Calculated properties

Crystal	Symmetry	Case	Method	Remark	Result	experiment
Ti3HfCN3	Pm-3m	neutral N-on-C antisite, 32-atom cell	r2SCAN	-	mean outward displacement of first-shell atoms from the defect site 0.037 angstrom; maximum atomic displacement in the host lattice 0.037 angstrom	-
monoclinic Ru6 Ti5 Zn1	C2/m	substitutional hafnium on the titanium site (Hf_Ti) (site 2 of 3), substituted fraction x = 1/10	HSE06	-	mean density of states in a window of roughly ±0.4 eV centred on E_F 0.360 states/eV per atom	-
rhombohedral Se3 Sn2	R-3c	-	r2SCAN	-	ΔE_f -0.31 eV per atom	-
Pt2Pd7	P-62m	-	vdW-DF-cx	-	mean density of states in a window of roughly ±0.2 eV centred on E_F 2.074 states/eV per atom	-
trigonal As2 K2 Pb1 Sn1	P3m1	(11-20) surface, 10.5 Å thick film	BLYP	-	VBM depth below vacuum 3.27 eV	-
cubic Ce1 In4 La3 Pt16	P-43m	-	r²SCAN+rVV10	-	mean density of states in a window of roughly ±0.4 eV centred on E_F 0.697 states/eV per atom; excess enthalpy over a mechanical mixture of F-43m CePt4In and F-43m LaPt4In 1.875 meV atom⁻¹	-
tetragonal Pd7 V1	I4/mmm	(100) surface, 9.7 Å thick film	r²SCAN+rVV10	doubtful	net magnetic moment μ 0.10 Bohr magnetons per atom	-
BaMgH4	Cmcm	Bi substituting for Mg, 1 in 8	HSE06	doubtful: it includes the strain energy of another functional's geometry	ΔE_sub 3.85 eV	-
hexagonal Hf1 Pd6 Sc1	P63/mmc	neutral scandium-on-palladium antisite defect (Sc_Pd) (site 2 of 2), 32-atom simulation cell, with respect to the elemental phases	PET-OMat-S (machine-learned potential)	-	E_form 0.59 eV	-
tetragonal Al5 Ni3 Pt2	P4/mmm	(110) surface, 6.3 Å thick film	HSE06	doubtful: it includes the strain energy of another functional's geometry	surface energy σ 1.45 J m⁻²	-
palmierite-type Ba3Nb2O8	-	substitutional tantalum on the niobium site (Ta_Nb), substituted fraction x = 1/4	PBEsol	-	calculated largest spacing between adjacent energy levels near the Fermi level 4.546 eV; calculated energy of the lowest unoccupied state relative to the highest occupied state 4.546 eV	-
Mo2AsS2	P21/m	-	PBEsol	-	mean density of states in a window of roughly ±0.2 eV centred on E_F 0.353 states/eV per atom; Voigt–Reuss–Hill shear modulus 66.25 GPa; E_Hill 167.1 GPa; Hill-averaged Poisson ratio 0.261; v_L (polycrystal) 5.560 km/s; speed of sound (shear waves, polycrystal) 3.160 km/s	-
monoclinic Pt2 S10 Sn3	C2/m	freestanding sheet, 2-layer slab	rVV10	-	energy of cleavage 0.38 J m⁻²	-
triclinic Au1 Cd1 Cs2 O1	P-1	neutral gold-on-cadmium antisite defect (Au_Cd), calculated in a cell of 30 atoms	HSE06	-	mean density of states in a window of roughly ±0.4 eV centred on E_F 0.114 states/eV per atom	-
orthorhombic Sb2Se3	-	freestanding sheet, 2-layer slab	r²SCAN+D4	-	VBM depth below vacuum 5.18 eV	Sb2Se3 (orthorhombic, Pbnm setting, Pnma): ionisation energy = 5.13 eV ((100) face, XPS valence band edge and secondary electron cut-off)
hexagonal Fe1 Sb1 Zr1	P63mc	(11-20) surface, 10.8 Å thick film	PBEsol+DMFT	-	max. long-lived d moment (PM state) 2.501 μB; largest unscreened (instantaneous) d-shell local moment 2.690 μB	-
MnAl	Pm-3m	Fe substituting for Mn, 1 in 16	PBEsol+DMFT	-	max. long-lived d moment (PM state) 2.644 μB; largest unscreened (instantaneous) d-shell local moment 3.011 μB	-
Pd2InS3	P-3m1	-	SCAN+rVV10	-	mean density of states in a window of roughly ±0.4 eV centred on E_F 0.417 states/eV per atom	-
orthorhombic Ga1 Pt2 Sc2	Immm	substitutional germanium on the gallium site (Ge_Ga), substituted fraction x = 1/6	PBEsol	-	ΔE_sub 0.17 eV	-
monoclinic As1 Ge1 N1 Sr2	P21/m	(010) surface, 5.9 Å thick film	HSE06	-	VBM depth below vacuum 3.16 eV	-
rhombohedral Ba1 Li2 Mg2 Si2	R-3m	(10-10) surface, 6.5 Å thick film	PBEsol	-	calculated energy gap 0.00 eV	-
monoclinic Mo2 S1 Te3	C2/m	freestanding sheet, 3-layer slab	HISS+SOC	-	calculated min. direct gap 1.299 eV	-
monoclinic Hf4 Mg1 S8	C2/m	neutral sulfur monovacancy (V_S) (site 1 of 3), 26-atom simulation cell, with respect to the elemental phases	vdW-DF3-opt2	doubtful: it includes the strain energy of another functional's geometry	E_form 4.46 eV	-
AgZnGa	P3m1	(11-20) surface, 4.4 Å film	LDA	doubtful: it includes the strain energy of another functional's geometry	surface energy σ 1.03 J m⁻²	-
rhombohedral As1 Ba2 Pt6 Si1	R-3m	-	MACE-MPA-0 (machine-learned potential)	-	single-crystal elastic constant C44 23.78 GPa; Hill-averaged Poisson ratio 0.374; v_L (polycrystal) 3.605 km/s; speed of sound (shear waves, polycrystal) 1.616 km/s; Debye temperature Θ_D from the average sound velocity 194.7 K	-
monoclinic I5 K2 Li3	C2/m	substitutional zinc on the lithium site (Zn_Li) (4-fold site), substituted fraction x = 1/9	rMS-RPBEl	doubtful: it includes the strain energy of another functional's geometry	ΔE_sub 3.09 eV	-
hexagonal Ge2 Ta1	P6222	(11-20) surface, 9.1 Å thick film	vdW-DF3-opt1	doubtful: it includes the strain energy of another functional's geometry	surface energy σ 1.69 J m⁻²	-
hexagonal C2 F1 K1 O6 Pb2	P63/mmc	-	rVV10	-	conduction-band effective mass 0.57 mₑ	-
orthorhombic Ba3 I2 Si1	Fddd	(010) surface, 10.4 Å thick film	r2SCAN	-	electron affinity (EA) 2.04 eV	-
Hf3Nb3CoSb2	P-62m	-	HSE12s	-	average volume per atom 19.0 A^3/atom	-
monoclinic Ge4 S1 Se4 Sn1	Cm	neutral oxygen in an interstitial position (O_i), 30-atom simulation cell, with respect to the elemental phases	SOGGA	doubtful: it includes the strain energy of another functional's geometry	E_form -0.81 eV	-
ScHfRuCo	P4mm	(110) surface, 4.5 Å film	r2SCAN	-	mean density of states in a window of roughly ±0.2 eV centred on E_F 0.831 states/eV per atom; spin polarization ratio near the Fermi energy -25.32 %; maximum atom-resolved spin moment 1.501 μB	-